Computed values

BaBe3O4 (P-62c) | HSE06 | theoretical minimum direct band gap: 6.00 eV | theoretical E_g (with SOC): 5.89 eV | ρ_calc: 4.42 g/cm3 | energy relative to the most stable decomposition products: 9 meV/atom
rhombohedral SrNb2O3(PO4)2 (R-3c, No. 167) | HSE06 | theoretical minimum direct band gap: 3.95 eV | ρ_calc: 3.97 g/cm3 | energy relative to the most stable decomposition products: 24 meV/atom
Mn4RhS8 (C2/m) | HSE06 | theoretical minimum direct band gap: 0.35 eV
Cu2Al2Te3Se (C2) | HSE06 | theoretical minimum direct band gap: 2.05 eV
zinc-blende BAs | HSE06 | theoretical minimum direct band gap: 4.11 eV | theoretical E_g (with SOC): 1.75 eV; vs observed: smallest direct gap = 4.12 eV (298 K, ellipsometry), band gap = 1.82 eV (cubic (zinc blende), single crystal, 300 K, UV-visible absorption)
GaTiTaO6 (P42nm) | HSE06 | theoretical minimum direct band gap: 3.51 eV
orthorhombic ordered InAs0.25P0.75 (Amm2, No. 38) | HSE06 | theoretical minimum direct band gap: 1.04 eV | theoretical E_g (with SOC): 0.98 eV
orthorhombic LiBiSiO4 (Pnma, No. 62) | HSE06 | theoretical minimum direct band gap: 5.00 eV | theoretical E_g (with SOC): 4.10 eV | ρ_calc: 5.81 g/cm3
orthorhombic La2SnO5 (Pnma, No. 62) | HSE06 | theoretical minimum direct band gap: 4.51 eV | theoretical E_g (with SOC): 4.50 eV | ρ_calc: 6.44 g/cm3 | energy relative to the most stable decomposition products: 52 meV/atom
Ge4Te3Se (R3m) | HSEsol | theoretical minimum direct band gap: 0.35 eV | theoretical E_g (with SOC): 0.30 eV | ρ_calc: 6.10 g/cm3 | energy relative to the most stable decomposition products: 36 meV/atom
orthorhombic CaBi2Nb2O9 | HSE06 | theoretical minimum direct band gap: 4.03 eV; vs observed: band gap = 3.46 eV (powder, UV-visible absorption edge)
Sr2Sn3O8 (C2/m) | HSE06 | theoretical minimum direct band gap: 4.48 eV | theoretical E_g (with SOC): 4.11 eV
monoclinic Cu2HgSnTeS3 (Cm, No. 8) | HSE06 | theoretical minimum direct band gap: 0.54 eV
Li2BaSnTe4 (I-42m) | HSE06 | theoretical minimum direct band gap: 1.22 eV
Rb2Mn3O4 (Ibam) | HSE06 | theoretical minimum direct band gap: 2.40 eV
Sr2ZnN2 (I4/mmm) | HSE06 | theoretical minimum direct band gap: 1.67 eV
tetragonal Zn4BeS5 (I-4m2, No. 119) | HSE06 | theoretical minimum direct band gap: 3.76 eV
orthorhombic SrCuScS3 (Cmcm, No. 63) | HSE06 | theoretical minimum direct band gap: 2.16 eV | ρ_calc: 4.03 g/cm3 | energy relative to the most stable decomposition products: -38 meV/atom
orthorhombic Sn2MoO6 (Cmmm, No. 65) | HSE06 | theoretical minimum direct band gap: 1.90 eV | ρ_calc: 6.71 g/cm3
monoclinic AgZnInTe3 (Cm, No. 8) | HSE06 | theoretical minimum direct band gap: 0.97 eV | theoretical E_g (with SOC): 0.81 eV
trigonal MgSb2O6 (P-31m, No. 162) | HSE06 | theoretical minimum direct band gap: 4.47 eV | ρ_calc: 5.75 g/cm3 | energy relative to the most stable decomposition products: 66 meV/atom; vs observed: MgSb2O6 (P42/mnm): optical gap = 4.05 eV (the middle of three measurements from 3.86 to 4.3 eV, at an unstated temperature); MgSb2O6 (byströmite, P42/mnm): density = 5.99 g/cm³ (calculated from X-ray cell)
trigonal BaInGeH (P3m1, No. 156) | HSE06 | theoretical minimum direct band gap: 0.79 eV
tetragonal Ag2MgGeO4 (I-4, No. 82) | HSE06 | theoretical minimum direct band gap: 2.19 eV
cubic ordered GaAs0.75P0.25 (P-43m, No. 215) | HSE06 | theoretical minimum direct band gap: 1.76 eV | theoretical E_g (with SOC): 1.66 eV; vs observed: GaAs0.75P0.25 (alloy, F-43m): band gap = 1.72 eV (film, photoluminescence)